## HgMg2S3 (space group P63mc)
DFT-PBE results
theoretical smallest direct gap: 1.110 eV

## rock-salt BaS (space group Fm-3m), +2% uniaxial strain along [110]
B3LYP results
theoretical smallest direct gap: 3.731 eV
experiment: unstrained BaS (NaCl structure, Fm-3m): smallest direct gap = 3.94 eV (2 K, at X)

## ScBa2TaO6 (space group Pmm2)
HSEsol results
theoretical smallest direct gap: 2.827 eV
experiment: ScBa2TaO6 (Fm-3m): band gap = 4.66 eV (powder, diffuse reflectance)

## GeSi2O6 (space group C222)
GW (G0W0 from PBE) results
theoretical smallest direct gap: 7.918 eV

## Pb8S7Se (space group P2/m), -0.75% biaxial strain in the (001) plane
hybrid DFT (HSE06) results
theoretical smallest direct gap: 0.808 eV

## AlInGa2O6 (space group R3)
PBEsol0 results
theoretical smallest direct gap: 5.295 eV

## MgZn3Se4 (space group Cm)
HSE06@PBE results
theoretical smallest direct gap: 2.339 eV

## NaBiSSe (space group R3m)
HSE06@PBE results
theoretical smallest direct gap: 2.053 eV